* Al2O3 (space group R3m): MACE-MPA-0 (machine-learned potential) volume 9.3 Å³ per atom [measured: Al2O3 (R-3c): volume 8.47 Å³/atom (diffraction)]
* Cd$_5$SSe$_7$Zn$_3$ (space group R3m), (0001) plane strained biaxially by -1.2%: PBEsol volume 25.1 Å³ per atom
* Cu$_4$PtY (space group F-43m): LDA volume 13.6 Å³ per atom
* SiO2 (space group Cc), +2% uniaxial strain along [010]: PBE volume 16.1 Å³ per atom [measured: unstrained SiO2 (Cc): volume 14.74 Å³/atom (diffraction)]
* TiNbN2 (space group P-6m2): SevenNet-l3i5 (machine-learned potential) volume 10.4 Å³ per atom
* CoFe$_6$Pd$_5$ (space group P4/mmm): MACE-MPA-0 (machine-learned potential) volume 13.6 Å³ per atom
* O$_3$SbTl (space group R-3): MACE-MPA-0 (machine-learned potential) volume 15.2 Å³ per atom [measured: O3SbTl (P6322): volume 17.40 Å³/atom (diffraction)]
* NbSe$_6$Te$_2$W$_3$ (space group Pm), under uniaxial strain of -1.6% in the [010] direction: PBE+D3(BJ) volume 21.0 Å³ per atom
* GeO$_8$Si$_2$Sn (space group P2/m), (001) plane strained biaxially by +0.75%: PBEsol volume 9.4 Å³ per atom
* C$_2$Ge$_3$Si$_3$Sn$_2$ (space group R3m): PBE volume 19.6 Å³ per atom
* tetragonal zircon BiO$_4$V, under uniaxial strain of -1.2% in the [110] direction: SevenNet-0 (machine-learned potential) volume 14.9 Å³ per atom [measured: unstrained BiO4V (I41/amd): volume 14.63 Å³/atom (diffraction)]
* BaAl2SnO6 (space group R32): PBE volume 11.5 Å³ per atom
* InLaRh (space group P-62m): r2SCAN volume 23.2 Å³ per atom
* SiGe (space group I-4m2): PBEsol+SOC volume 16.6 Å³ per atom
* CuZn2O3 (space group Imm2): SevenNet-l3i5 (machine-learned potential) volume 12.2 Å³ per atom
* CN$_4$Ti$_4$V (space group Immm): PBEsol volume 9.2 Å³ per atom
* ordered Hf$_{0.5}$Zr$_{0.5}$Se$_2$ (space group P2$_1$/m): PBE volume 23.6 Å³ per atom
* ordered PbGe$_{0.5}$Sn$_{0.5}$ (space group R3m): PBEsol volume 34.8 Å³ per atom
* Cd2ZnTe3 (space group I-4m2), -3% biaxial strain in the (001) plane: MACE-MPA-0 (machine-learned potential) volume 33.5 Å³ per atom
* BaHf$_2$O$_6$Sr (space group P4/mmm), (001) plane strained biaxially by -1%: PBE volume 14.4 Å³ per atom
* Hg7SeSTe5 (space group Cm), (001) biaxial strain, ε = +0.75%: LDA volume 31.6 Å³ per atom
* La3Sc3Hg2C2 (space group P-4m2): PBEsol volume 22.1 Å³ per atom
* Ba$_2$O$_6$SnTi (space group P4mm), (001) plane strained biaxially by +1%: PET-MAD-S 1.6 (machine-learned potential) volume 13.7 Å³ per atom
* HfO$_8$Ti$_2$Zr (space group P2): MACE-MPA-0 (machine-learned potential) volume 13.2 Å³ per atom
* ordered Ge$_{0.2}$Si$_{0.8}$C (space group R3m), pressure: 2.5 GPa: GFN1-xTB (tight binding) volume 11.5 Å³ per atom
* CCl$_{12}$Ga$_7$ (space group R-3): LDA volume 19.8 Å³ per atom
* fluorite CeO$_2$: r2SCAN volume 13.4 Å³ per atom [measured: volume 13.19 Å³/atom (295 K, diffraction)]
* Sc2CoSiAs4 (space group P-6m2): PBEsol volume 22.6 Å³ per atom
* tetragonal Ge$_3$Ru$_2$, (001) plane strained biaxially by +0.75%: LDA volume 14.9 Å³ per atom [measured: unstrained Ge3Ru2 (P-4c2): volume 14.76 Å³/atom (diffraction)]
* ordered RuGe$_{0.25}$Si$_{0.75}$ (space group R3), (0001) plane strained biaxially by +3%: PET-OMAD-S+D3(BJ) (machine-learned potential) volume 13.3 Å³ per atom
* HfN (space group P6$_3$/mmc): MACE-MPA-0 (machine-learned potential) volume 12.0 Å³ per atom [measured: HfN (Fm-3m): volume 11.53 Å³/atom (diffraction)]
* Al$_2$GaInN$_4$ (space group Cm): SevenNet-l3i5 (machine-learned potential) volume 12.1 Å³ per atom